First-principles data

| compound | symmetry | system | theory | volume per atom [Å^3/atom] | experiment |
|---|---|---|---|---|---|
| SiO₂ | C2, no. 5 | (001)-plane biaxial strain: +2% | Tersoff (force field) | 19.0 | unstrained SiO2 (P3221): volume 13.03 Å³/atom (diffraction) |